Simulation summary

Ti2CrN3 (P-3m1), neutral Cr vacancy, 48-atom cell
functional: DFT-r2SCAN
average outward displacement of the defect's nearest neighbors: 0.094 angstrom
maximum host-atom displacement: 0.104 angstrom

monoclinic FFeO3Te (P21/c), (001) surface plane, film thickness 6.2 Å
functional: DFT-r2SCAN
remark: not the ground state
electron affinity: 4.45 eV

orthorhombic ordered Mg0.5Hg0.5Se0.5Te0.5 (Pmm2), point defect Br_Te, substitution level 1/8
functional: DFT-HSE06
calculated largest energy gap near the Fermi level: 0.979 eV
calculated electronic gap between occupied and empty levels: 0.000 eV

orthorhombic In2La3 (Immm), (010) surface plane, film thickness 11.1 Å
functional: DFT-HSE06
calculated band gap: 0.00 eV

tetragonal NpSi3 (P4/mmm)
functional: DFT (LDA)
DOS within ~0.4 eV of EF: 1.184 states/eV per atom
maximum local spin moment: 1.996 Bohr magnetons

orthorhombic ordered In0.125Ga0.25Al0.625N (Pmm2), point defect Vac_Al^{0} (site 4 of 4), supercell size: 32 atoms, reference: pure elements
functional: DFT-r2SCAN
formation energy E_f: 7.69 eV

Ni3C (P6322), (11-20) surface, 11.3 Å film
functional: DFT-r2SCAN
calculated band gap: 0.00 eV

Sc4GaC2Bi (P-6m2), neutral Bi vacancy, 32-atom cell, from the pure elements
functional: DFT-PBEsol
formation energy E_f: 1.43 eV

tetragonal Al4HfIr5 (P4/mmm)
functional: DFT-r2SCAN
volume: 14.2 Å^3/atom

tetragonal MoNb7 (I4/mmm), (100) surface plane, film thickness 4.6 Å
functional: r2SCAN+D3(BJ)-ATM
DOS within ~0.2 eV of EF: 1.262 states/eV per atom

Pd2P (P31m), Cu substituting for Pd (11-fold site), 1 in 18
functional: DFT-HSE06
DOS within ~0.4 eV of EF: 0.375 states/eV per atom

Pt2Au, (0001) film, about 14 Å thick ({111} on the underlying cubic axes), with Ni for the outermost Pt
functional: DFT-PBEsol
net magnetic moment μ: 0.27 Bohr magnetons per atom

cubic La3N4Sm (Pm-3m)
functional: HISS
remark: doubtful: the run may have ended in a false, metastable or unconverged electronic or spin state
calculated band gap: 0.00 eV

monoclinic Al2N6Sc3Y (C2/m), point defect Vac_N^{0} (next to 1 Al, 3 Sc and 2 Y), 36-atom simulation cell
functional: DFT-HSE06
calculated largest energy gap near the Fermi level: 0.687 eV
calculated electronic gap between occupied and empty levels: 0.000 eV

hexagonal Au7Cu2 (P-62m), (10-10) surface plane, film thickness 6.7 Å
functional: vdW-DF-cx
calculated band gap: 0.00 eV

φ-AgIn2, point defect Al_Ag, substitution level 1/8
functional: r2SCAN+rVV10
DOS within ~0.4 eV of EF: 0.343 states/eV per atom

ScAl3N4 (Amm2), neutral Al vacancy (site 1 of 2), 64-atom cell, from the pure elements
functional: DFT-PBEsol
formation energy E_f: 9.22 eV

trigonal AsCrHf (P31m), point defect Mo_Cr, substitution level 1/9
functional: AM05
remark: doubtful: it includes the strain energy of another functional's geometry
substitution energy E_sub: -0.15 eV

TaMnB4 (P6/mmm), Cr substituting for Mn, 1 in 8
functional: DFT-r2SCAN
remark: doubtful: it includes the strain energy of another functional's geometry
substitution energy E_sub: -0.40 eV

tetragonal In2N5Sc2Y (I4/mmm), (110) surface plane, film thickness 4.6 Å
functional: DFT-PBEsol
ionisation energy: 3.65 eV

tetragonal CuGe2MnSr (I-4m2)
functional: DFT-PBEsol
lowest optical phonon frequency at Γ (imaginary shown as negative): 82.67 cm-1

monoclinic AlRu6Zr5 (C2/m), point defect Hf_Zr (site 3 of 3), substitution level 1/10
functional: MACE-MPA-0 (machine-learned potential)
substitution energy E_sub: -0.39 eV

HfIrCoAl (F-43m), (110) surface, 8.7 Å film
functional: DFT-r2SCAN
remark: doubtful
WF: 4.23 eV

TiNi2Sn (Fm-3m)
functional: DFT-r2SCAN
volume: 14.0 Å^3/atom
measured: volume 14.11 Å³/atom (diffraction)